NaSb (P21/c): theory against experiment

Band gap: calculated: AM05 0.38 eV; LDA 0.32 eV; PBE0 1.51 eV; an optimally tuned hybrid with spin-orbit coupling, on the r²SCAN+rVV10 structure 0.95 eV; PBEsol 0.37 eV; HSE06 0.90 eV; r²SCAN 0.70 eV; QSGW with the vertex, on the r²SCAN+rVV10 structure 1.10 eV; PBE+D3(BJ) 0.39 eV; r²SCAN+D4 0.67 eV; mBJ, on the r²SCAN+rVV10 structure 0.89 eV; PBE 0.37 eV; vdW-DF3-opt2 0.37 eV; DD-RSH-CAM with spin-orbit coupling, on the r²SCAN+rVV10 structure 0.96 eV | experiment: 0.82 eV
Formation energy: calculated: PBEsol -0.314 eV/atom; PBE+D3 -0.335 eV/atom; rev-vdW-DF2 -0.338 eV/atom; PBE0 -0.412 eV/atom; r²SCAN+rVV10 -0.437 eV/atom; PBE -0.333 eV/atom; optB86b-vdW -0.346 eV/atom; r²SCAN+D3 -0.459 eV/atom; r²SCAN-L -0.439 eV/atom; r²SCANh -0.471 eV/atom; LDA -0.335 eV/atom; r²SCAN+D4 -0.435 eV/atom; HSE06 -0.395 eV/atom; vdW-DF2 -0.395 eV/atom | experiment: -66.2 kJ/mol, or -0.343 eV/atom (formation enthalpy); -64 kJ/mol, or -0.33 eV/atom (formation enthalpy, 298 K, thermochemical tables); -66.11 kJ/mol, or -0.3426 eV/atom (formation enthalpy, selected value of Hultgren et al.)
Density: calculated: r²SCAN 4.03 g/cm³; HSEsol 4.14 g/cm³; r²SCAN+rVV10 4.12 g/cm³; PBEsol 4.138 g/cm³; PBE 3.957 g/cm³; HSE06 4.03 g/cm³ | experiment: 4.03 g/cm³ (X-ray)